First-principles data

We ran BEEF-vdW on hexagonal RuAg3 in P-6m2 (at the lattice parameters of RuRh3) (remark: doubtful) and found that its largest local spin magnetic moment μ_spin is 0.705 μB.
When rhombohedral RbCeS2 in R-3m is calculated with MACE-MPA-0 (machine-learned potential), the lowest zone-center optical phonon frequency (negative if imaginary) is 65.10 cm^-1.
When orthorhombic TiMoGe2Si2 in Amm2 (+1% [001] uniaxial strain) is calculated with r²SCAN, the electronic density of states near the Fermi level (within about 0.2 eV) is 0.397 states/eV per atom, the strain energy Es is 1.356 meV atom⁻¹ and the stress along the uniaxial loading direction (positive for tension) is 3.059 GPa.
We ran PET-MAD-S 1.6 (machine-learned potential) on rhombohedral PdIn2 in R-3m (at the lattice parameters of AgIn2) (remark: doubtful: it relaxed to a cell whose proportions differ from the given one's by over 8%; without LO-TO splitting) and found that its ω_max(Γ) is 130 cm^-1.
When rhombohedral PtTe in R-3m (uniaxial [1-100] strain of +2.4%, laterally clamped) is calculated with r2SCAN+rVV10, the calculated band gap is 0.0 eV. Experimentally, unstrained PtTe (R-3m) has a band gap of 0 eV (a metal, no gap).
We ran HISS on monoclinic NbWGe2Si2 in C2/m and found that its electronic density of states near the Fermi level (within about 0.2 eV) is 0.211 states/eV per atom.
We ran PBEsol on rhombohedral BaSrPtGa in R3m (pressure: 2 GPa) and found that its electronic density of states near the Fermi level (within about 0.2 eV) is 0.929 states/eV per atom and its average vF is 3.010 10⁵ m/s.
We ran GW (G0W0@HSE06) on rhombohedral ordered In0.6Ga0.2Al0.2N in R3m (+3% biaxial strain parallel to (10-10)) and found that its calculated band gap is 0.9 eV.
When CsLuS2 in P63/mmc is calculated with PBEsol, the mass per unit volume is 5.795 g/cm³, the mean nearest-neighbor separation is 2.868 Å, the lattice parameter a is 3.949 Å, the lattice parameter c is 15.78 Å and the average nearest-neighbor distance at the 6-coordinate Lu site is 2.693 Å. Experimentally, it has a = 3.98 Å.
When SnPb2SiO8 in Cmmm is calculated with PBEsol, the bulk modulus B is 176 GPa.
We ran MACE-MPA-0 (machine-learned potential) on orthorhombic cobalt monoboride in Cmcm and found that its volume is 8 Å³/atom. As measured, CoB (Pnma) has a volume of 7.86 Å³/atom (diffraction).
When cubic HfWIn4 in F-43m is calculated with HSE03, the volume is 21 Å³/atom.